When YZrCo₇ (R3̄m) is calculated with r2SCAN, the atomic volume is 13.8 Å³ per atom.
In the lab, Sr2TiO4 (I4/mmm) shows a volume of 13.58 Å³/atom (diffraction). When Ruddlesden-Popper Sr2TiO4 (I4/mmm) is calculated with r²SCAN+rVV10, the atomic volume is 13.5 Å³ per atom.
When Ti₃Zn₃N (Fd3̄m) is calculated with r2SCAN, the atomic volume is 13.2 Å³ per atom.
We ran r2SCAN on LaNi₅Si₂ (Immm) and found that its atomic volume is 13.9 Å³ per atom.
We ran r2SCAN on YNi₄Ge₂ (P4₂/mnm) and found that its atomic volume is 13.9 Å³ per atom.
We ran r2SCAN on Zr4Fe4Ge7 (I4/mmm) and found that its atomic volume is 15.7 Å³ per atom.
We ran r2SCAN on VPd₁₅B₈ (Cm) and found that its atomic volume is 12.7 Å³ per atom.
When Sr₂FeO₃ (Immm) is calculated with r2SCAN, the atomic volume is 14.9 Å³ per atom.
We ran r2SCAN on ZrVW (Imma) (spin-unpolarized) and found that its atomic volume is 17.4 Å³ per atom.
We ran r²SCAN+U on MgNi4O8 (R-3m) and found that its atomic volume is 10.4 Å³ per atom.
In the lab, TiSb (P63/mmc) shows a volume of 22.91 Å³/atom (diffraction). We ran r2SCAN on NiAs-type TiSb and found that its atomic volume is 22.1 Å³ per atom.
When AgAl3Sb2Te2 (P-4m2) is calculated with r2SCAN, the atomic volume is 30.1 Å³ per atom.
When CaTh3N4 (P63/mmc) (no spin) is calculated with r2SCAN, the atomic volume is 17.1 Å³ per atom.
In the lab, BaNb2O6 (C2221) shows a volume of 13.76 Å³/atom (diffraction). We ran HSE06 on BaNb2O6 (C2221) and found that its atomic volume is 13.8 Å³ per atom.
We ran optB86b-vdW on Rb₂HgCl₂F₂ (I4/mmm) and found that its atomic volume is 24.9 Å³ per atom.
When CsPrMnTe3 (Cmcm) is calculated with r²SCAN+rVV10, the atomic volume is 38.0 Å³ per atom.
We ran r2SCAN on Sr₂RuTaO₆ (C2/m) and found that its atomic volume is 12.6 Å³ per atom.
Measurements on AlAsO4 (P3121) find a volume of 13.63 Å³/atom (293 K, diffraction). We ran r2SCAN on AlAsO4 (I-4) and found that its atomic volume is 16.3 Å³ per atom.
We ran r2SCAN on MgAgAl (Amm2) and found that its atomic volume is 18.1 Å³ per atom.
When Ag₃Zn₄F₁₂ (Im3̄) is calculated with r²SCAN+rVV10, the atomic volume is 12.7 Å³ per atom.
We ran r2SCAN on Na2AgAs2 (C2/m) and found that its atomic volume is 21.9 Å³ per atom.
We ran r2SCAN on InSiS₃ (P1) and found that its atomic volume is 24.4 Å³ per atom.
When Y₃C₅ (P4/mmm) is calculated with r2SCAN, the atomic volume is 15.0 Å³ per atom.
When Hf₃OsCu₂ (P4/mmm) is calculated with r2SCAN, the atomic volume is 16.9 Å³ per atom.